Simulation summary

Crystal; Symmetry; System; Functional; Remark; Result; measured
Hf₃NbN₄; C2/m; -; DFT (PBE); -; E_f -1.57 eV per atom; -
V₂CO₂; -; nanosheet; DFT (r2SCAN); doubtful; WF 5.56 eV; -
chromium(III) oxychloride (CrOCl); Pmmn; nanosheet, 1 layer; DFT (PBE); -; "hole effective mass m_h* harmonically averaged over directions 0.732 mₑ; largest local spin magnetic moment μ_spin 3.057 Bohr magnetons"; -
epsilon-indium monoselenide; -; nanosheet, 1 layer; PBE+D3(BJ); -; cleaving energy 0.30 J/m²; -
Ni2Si; Pnma; (010) surface, 5.6 Å film; DFT (PBE); doubtful: it includes the strain energy of another functional's geometry; surface formation energy 1.94 J/m²; -
HfZr₄; P-6m2; -; r²SCAN+D3(BJ)-ATM; -; E_f 0.00 eV per atom; -
(010)-oriented Pb₄SnSe₅ surface; R-3m; 4.3 Å film; DFT (PBE); -; theoretical E_g 1.34 eV; -
Sn2Si2S4Te3Se; -; sheet; DFT (PBE); -; E_f -0.18 eV per atom; -
CuSn₄; Ccce; -; DFT (PBEsol); -; volume per atom 23.3 A^3/atom; -
(111)-oriented L12 AuAg₃ surface; Pm-3m; 9.4 Å film; PBEsol+D3(BJ); doubtful: it includes the strain energy of another functional's geometry; surface formation energy 1.75 J/m²; -
(10-11)-oriented hcp rhodium surface; -; 10.4 Å film; DFT-LDA; -; average DOS within approximately ±0.2 eV of the Fermi level 1.810 states/eV per atom; -
(10-10)-oriented MgIn₅ surface; P-62m; 20.2 Å film; AM05; -; WF 3.68 eV; -
(11-20)-oriented MgZnTe₂ surface; R3m; 6.6 Å film; DFT-LDA; -; theoretical minimum direct energy gap 1.959 eV; -
(11-20)-oriented RhPt surface; R-3m; 9.5 Å film; DFT (PBEsol); -; surface formation energy 2.56 J/m²; -
CoNi₃Al₄; R-3m; -; DFT-LDA; -; average DOS within approximately ±0.4 eV of the Fermi level 0.511 states/eV per atom; -
VSnSe₄; P2/m; nanosheet, 1 layer; DFT (PBE); doubtful: it includes the strain energy of another functional's geometry; E_f -0.45 eV per atom; -
GeSi4C5; Cm; neutral Ge-on-C antisite (site 5 of 5), 30-atom cell, from the pure elements; PBE+D3(BJ); doubtful: it includes the strain energy of another functional's geometry; defect formation enthalpy ΔH_f 3.54 eV; -
L10 FePt; P4/mmm; under +1.6% of biaxial strain in the (001) plane; DFT (PBE); -; "average DOS within approximately ±0.4 eV of the Fermi level 0.790 states/eV per atom; spin polarisation of the electronic states near the Fermi level -48.50 %; largest local spin magnetic moment μ_spin 2.987 Bohr magnetons"; FePt (P4/mmm): ordered moment = 2.8 μB (for Fe, by neutron diffraction, on a bulk sample)
Hf₃Ti; Imm2; -; WC; -; average DOS within approximately ±0.4 eV of the Fermi level 1.019 states/eV per atom; -
(100)-oriented rutile titanium dioxide surface; -; 11.5 Å film; DFT (r2SCAN); -; ionization energy 8.03 eV; TiO2 (P42/mnm): ionisation energy = 7.57 eV (single crystal, (001) face, UPS work function plus XPS valence-band edge)
(001)-oriented cubic zirconium nitride surface; -; 9.1 Å film; DFT-LDA; doubtful: it includes the strain energy of another functional's geometry; surface formation energy 1.92 J/m²; -
MoSTe; -; nanosheet; DFT-LDA; doubtful; electron affinity χ 4.86 eV; -
AgSiF6; P-1; sheet, 2 layers; PBE+D3(BJ); -; average DOS within approximately ±0.2 eV of the Fermi level 0.660 states/eV per atom; -
(010)-oriented RuNi₃N surface; C2/m; 8.9 Å film; DFT (PBE); -; average DOS within approximately ±0.2 eV of the Fermi level 0.986 states/eV per atom; -
In3Al2As5; R3m; (11-20) surface, 4.2 Å film; DFT (PBEsol); -; electron affinity χ 3.68 eV; -
(010)-oriented Al₂GaP₂As surface; Imm2; 5.9 Å film; DFT (PBEsol); -; "mean NN distance 2.363 Å; geometric slab thickness excluding atomic radii 4.313 Å; separation of the closest pair of atoms 2.333 Å"; -
Hf4WC5; Immm; -; PET-MAD-S 1.6 (machine-learned potential); -; E_f -0.89 eV per atom; -
LaFeSi; P4/nmm; -; DFT (PBEsol); -; "lattice parameter a 4.046 Å; c-axis lattice parameter 7.033 Å"; a = 4.062, c = 7.179 Å (PbFCl type)
potassium bismuthate (KBiO₃); R-3c; -; DFT (PBEsol); doubtful: it includes the strain energy of another functional's geometry; E_f -1.17 eV per atom; -
PbTiCl₃I₃; P3; nanosheet, 1 layer; PBE+D3(BJ); -; E_f -1.19 eV per atom; -
Mg₂Pb₃SnS₆; P3m1; Cl atom occupying a S lattice site (site 2 of 6), 1 in 18; DFT (PBEsol); doubtful: it includes the strain energy of another functional's geometry; energy of substitution -0.23 eV; -
CSi₃; P3m1; -; DFT (PBE); -; "lattice parameter a 3.425 Å; c-axis lattice parameter 11.73 Å"; -